Crystal & Symmetry & Case & Theory & Remark & Result & experiment \\
\hline
BaSrZr2O6 & Pmm2 & - & DFT-PBEsol & - & electron effective mass 0.57 m_e & - \\
Ga$_{2}$AlPAs$_{2}$ & C2 & - & GFN1-xTB (tight binding) & - & shear modulus (Hill average) 32.01 GPa; Young's modulus (Hill average) 81.72 GPa & - \\
AgLuS$_{2}$ & R$\bar{3}$m & - & vdW-DF & without LO-TO splitting & highest zone-center phonon 270 cm-1 & - \\
Fe$_{2}$AuGe$_{2}$ & Pmma & - & DFT-PBE & - & lattice constant a 5.308 Å; lattice constant b 4.096 Å; lattice constant c 6.938 Å & - \\
lanthanum copper oxysulfide (LaCuOS) & P4/nmm & - & DFT (LDA) & - & calculated band gap 1.5 eV & band gap = 3.14 eV (tetragonal, direct) \\
Hf3ZrTi2N6 & P-1 & - & DFT (LDA) & doubtful: it includes the strain energy of another functional's geometry & formation energy -2.2 eV/atom & - \\
SnSiO4 & P2 & +2% uniaxial strain along [010] & PET-OMat-S (machine-learned potential) & - & energy relative to the unstrained cell 0.596 meV/atom; uniaxial stress, positive in tension 0.586 GPa & - \\
ordered Sc$_{0.75}$In$_{0.25}$N & Pm$\bar{3}$m & - & DFT (r2SCAN) & - & formation energy -1.6 eV/atom & - \\
MnFeCoIn & F$\bar{4}$3m & - & DFT-PBEsol & doubtful & density 9.098 g/cm³ & - \\
AuFeSe$_{2}$ & Amm2 & - & DFT-PBEsol & - & lattice constant a 17.14 Å; lattice constant b 4.086 Å; lattice constant c 7.404 Å; density 7.894 g/cm³; mean distance to the nearest neighbour 2.450 Å & - \\
MoSb & Pm$\bar{3}$m & - & revPBE & - & density of states at the Fermi level 0.940 states/eV per atom; mean Fermi velocity 4.560 10⁵ m/s; shear modulus (Hill average) 77.13 GPa; Young's modulus (Hill average) 198.1 GPa; elastic constant C11 257.7 GPa; elastic constant C12 100.6 GPa & - \\
HfMoN2 & P-6m2 & - & optB88-vdW & - & density of states within about 0.2 eV of the Fermi level 0.647 states/eV per atom & - \\
ordered Si$_{1.5}$Sn$_{0.5}$C & P3m1 & +2.4% isotropic strain within the (0001) plane & PET-OMat-S (machine-learned potential) & - & energy relative to the unstrained cell 11.19 meV/atom; mean in-plane stress, positive in tension 4.560 GPa & - \\
PbSnI6 & R3 & -2.4% uniaxial strain along [11-20], other dimensions held & PBE0@PBE & - & calculated band gap 2.0 eV & - \\
tin (Sn) & P6$_{3}$/mmc & - & GFN1-xTB (tight binding) & - & shear modulus (Hill average) 19.21 GPa; Young's modulus (Hill average) 51.92 GPa; elastic constant C11 84.64 GPa; elastic constant C12 46.16 GPa; elastic constant C13 43.18 GPa; elastic constant C33 90.05 GPa & Sn (I41/amd): shear modulus = 20 GPa; Sn (β (tetragonal), I41/amd): Young's modulus = 44 GPa \\
ordered Cd$_{0.8}$Hg$_{0.2}$S & P3m1 & - & PET-OMAD-S (machine-learned potential) & without LO-TO splitting & highest zone-center phonon 294 cm-1 & - \\
La$_{3}$AlB & Pm$\bar{3}$m & - & SCAN & - & calculated band gap 0.0 eV & - \\
InSbSTe2 & - & sheet & HSE06@PBE & - & calculated band gap 0.5 eV & - \\
Ge2Si3 & R-3m & - & hybrid DFT (HSE06) & - & calculated smallest direct gap 1.500 eV & - \\
CrBr3 & - & sheet, +0.5% biaxial strain in its plane & WC & - & calculated band gap 1.6 eV & - \\
ordered In$_{0.25}$Ga$_{0.75}$Se & Cm & - & r2SCAN+D3(BJ) & - & lattice constant a 16.46 Å; lattice constant b 3.815 Å; lattice constant c 6.622 Å; density 5.159 g/cm³; mean distance to the nearest neighbour 2.473 Å; β of the conventional cell 97.93 ° & - \\
cubic SrF2 & Fm-3m & - & DFT-PBEsol & without LO-TO splitting & highest zone-center phonon 284 cm-1 & highest zone-centre phonon = 383 cm⁻¹ (fluorite, 300 K) \\
PbBi$_{2}$Te$_{4}$ & I$\bar{4}$m2 & at a pressure of 1.5 GPa & DFT (r2SCAN) & doubtful: so small a gap may close between the k-points & calculated band gap 0.1 eV & PbBi2Te4 (R-3m): band gap = 0.23 eV (an indirect gap, at 17 K, by angle-resolved photoemission, on a single crystal) \\
RbGaTe$_{2}$ & P6$_{3}$/mmc & - & DFT-PBEsol & - & bulk modulus 32 GPa & - \\
Cu$_{2}$MnGaSe$_{4}$ & I$\bar{4}$ & -1.6% isotropic strain within the (001) plane & DFT-PBE & - & strain normal to the (001) plane 2.075 % & - \\
Cu$_{6}$STe$_{5}$ & Pmm2 & +1% isotropic strain within the (001) plane & PBE+D3(BJ) & - & density of states within about 0.4 eV of the Fermi level 0.503 states/eV per atom; energy relative to the unstrained cell 0.914 meV/atom; mean in-plane stress, positive in tension 0.658 GPa & - \\
HfGe2SiO8 & P3 & - & SevenNet-0 (machine-learned potential) & without LO-TO splitting & highest zone-center phonon 1086 cm-1 & - \\
orthorhombic barium chloride & Pnma & - & DFT (r2SCAN) & - & lowest optical phonon at the zone centre (negative if imaginary) 35.23 cm⁻¹; mean electronic relative permittivity 3.057; long-wavelength refractive index (mean over directions) 1.748 & refractive index = 1.736 (α) \\
Ba$_{4}$TiSnO$_{8}$ & C2/m & - & DFT-PBEsol & doubtful & electron effective mass 2.14 m_e & - \\
LuTaO4 & P2/c & - & DFT-PBE & - & density 9.138 g/cm³; mean distance to the nearest neighbour 1.982 Å; lattice constant b 5.772 Å; lattice constant c 5.262 Å; β of the conventional cell 93.50 °; mean distance from the Lu site to its 8 nearest neighbours 2.454 Å & a = 5.237, b = 5.424, c = 5.058 Å (M'-type fergusonite, P2/a, ceramic, P2/a setting, powder XRD, on the paper's own axes); LuTaO4 (phase not stated): density = 9.75 g/cm³ \\
RhNi$_{2}$Al$_{3}$ & P$\bar{3}$m1 & - & RPBE & - & formation energy -0.7 eV/atom & - \\
Pd$_{7}$Cu$_{3}$ & C2 & - & PET-OMat-S (machine-learned potential) & without LO-TO splitting & highest zone-center phonon 225 cm-1 & - \\